Computed values

crystal  space group  theory  remark  cell volume per atom [Å³ per atom]  experimental value
tetragonal FeMnNi  I4mm  MEAM (force field)  not the ground state  11.8  -
monoclinic MoSi2Ti  P21/m  DFT-PBEsol  -  14.2  -
monoclinic Lu3Mg2Y  C2  DFT-PBE  -  28.1  -
ZrPtSi2  Pmn21  DFT-r2SCAN  -  15.7  -
monoclinic ordered Ge0.4Si0.6  C2/m  DFT-PBEsol  -  21.2  -
monoclinic ordered Zr0.5Ti0.5O2  C2/m  rigid-ion Morse (force field)  -  13.0  -
monoclinic CNTaV  Cm  DFT-PBE  -  10.2  -
MgZnO2  R3m  MACE-MPA-0 (machine-learned potential)  -  12.3  -
orthorhombic CGe2Si2Sn  Imm2  PET-OMAD-S (machine-learned potential)  -  19.0  -
Cr  Im-3m  RPBE  doubtful  11.8  volume 11.99 Å³/atom (diffraction)
hexagonal C2SiTi  P63mc  SevenNet-0 (machine-learned potential)  -  11.6  -
orthorhombic ordered ZnSe0.6Te0.4  Imm2  Stillinger-Weber (force field)  -  25.0  -
monoclinic ordered Li2La2Si0.5Ge2.5  Cm  PET-MAD-S 1.6 (machine-learned potential)  -  21.7  -
monoclinic ordered HgAl1.5In0.5Se4  C2  PET-OMAD-S (machine-learned potential)  -  25.9  -
rhombohedral CaO2Zn  R-3m  DFT-PBEsol  -  11.5  -
monoclinic Ge2Ir2NiPdSi2  Pm  DFT-PBEsol  -  14.4  -